Computed values

ZnAu2MgCa (space group F222, No. 22)
functional: BEEF-vdW
volume: 22.2 Å³/atom

MgI2 (magnesium iodide) (space group R-3m, No. 166)
functional: r²SCAN+D3(BJ)
volume: 34.4 Å³/atom
experiment: MgI2 (P-3m1): volume 34.18 Å³/atom (150 K, diffraction)

TiNb2TaN4 (space group P3m1, No. 156)
functional: r²SCAN
volume: 10.6 Å³/atom

In3SeS (space group P2/m, No. 10)
functional: r²SCAN
volume: 26.0 Å³/atom

AgAu3 (space group Pmm2, No. 25), at 3 GPa
functional: HSE06
volume: 17.2 Å³/atom

AuMoZr2 (space group Fm-3m, No. 225), biaxially strained by +1% in the (001) plane
functional: HISS
volume: 19.1 Å³/atom

Sn2MgCaO6 (space group R3, No. 146)
functional: rigid-ion Morse (force field)
volume: 12.4 Å³/atom

InSbS3 (space group C2/m)
functional: rVV10
volume: 25.3 Å³/atom

spinel magnesium orthogermanate
functional: rigid-ion Morse (force field)
volume: 10.4 Å³/atom
experiment: volume 10.01 Å³/atom (diffraction)

CuNbTaHf (space group F-43m, No. 216)
functional: PBEsol
volume: 16.9 Å³/atom

ordered Mg0.75Cd0.25Se (space group P-4m2, No. 115)
functional: PBE0-1/3
volume: 26.8 Å³/atom

SnCu (space group P6/mmm, No. 191)
functional: PET-OMat-S (machine-learned potential)
volume: 19.7 Å³/atom
experiment: SnCu (P63/mmc): volume 19.33 Å³/atom (diffraction)

AlPSSe3 (space group P1, No. 1)
functional: PBEsol+D3
volume: 23.8 Å³/atom

C40 chromium disilicide (space group P6222, No. 180), biaxially strained by -3% in the (0001) plane
functional: HSE06
volume: 10.9 Å³/atom
experiment: unstrained CrSi2 (P6422): volume 12.02 Å³/atom (diffraction)

PbSn2Ta9 (space group C2/m, No. 12)
functional: HSE03+SOC
volume: 18.7 Å³/atom

YSrBa2 (space group Pmmm, No. 47)
functional: TM
volume: 47.9 Å³/atom